HSE06 run on ordered Sn0.125Ge0.875 (space group P-4m2) finished: calculated smallest direct gap = 0.239 eV; vs experiment: Sn0.125Ge0.875 (alloy, Fd-3m): band gap 0.46 eV (film, 295 K, photoluminescence peak)
r2SCAN run on MgZn3SeTe2S (space group Pm) (remark: without LO-TO splitting) finished: highest zone-center phonon = 365 cm⁻¹
DD-PBE0+SOC run on IrBiSe (space group P2_13), same cell size and shape as IrBiS finished: calculated smallest direct gap = 1.140 eV
r2SCAN run on In6N3PAs2 (space group P31m), at a pressure of 2 GPa finished: change in volume = -2.275 %
MACE-MPA-0 (machine-learned potential) run on MnCoNi3 (space group Cm) finished: bulk modulus = 168 GPa
r2SCAN run on BaAu2SiTe3Se (space group P1), +1.6% [100] uniaxial strain finished: volume = 32.5 Å³ per atom
r²SCAN+rVV10 run on Pb2BiNbO6 (space group R3) finished: formation energy = -1.85 eV per atom
WC run on Ti2W2CN (space group I-4m2) (remark: doubtful: it includes the strain energy of another functional's geometry) finished: formation energy = -0.73 eV per atom
MACE-MPA-0 (machine-learned potential) run on MgSbSe2I (space group C2/m) finished: lowest optical phonon at the zone centre (negative if imaginary) = 37.77 cm⁻¹
GAM run on Zn3Pt6CoNi2 (space group C2/m) (remark: doubtful) finished: magnetic moment = 0.38 μB per atom
HSE06 run on PbAgO2 (space group P4/mmm) finished: calculated band gap = 0.00 eV
r2SCAN run on K2CdGeS4 (space group C2) finished: lowest optical phonon at the zone centre (negative if imaginary) = 60.47 cm⁻¹, mean electronic relative permittivity = 4.196, long-wavelength refractive index (mean over directions) = 2.049
HSE06 run on MnP-type WP (space group Pnma) finished: density of states within about 0.2 eV of the Fermi level = 0.286 states/eV per atom
PET-OMAD-S (machine-learned potential) run on Hf3Zr (space group Pmm2) finished: bulk modulus = 95 GPa
r2SCAN run on Y2MoAl3 (space group R-3m) finished: volume = 20.1 Å³ per atom
PET-MAD-S 1.6 (machine-learned potential) run on TiZr2N (space group Immm) finished: bulk modulus = 122 GPa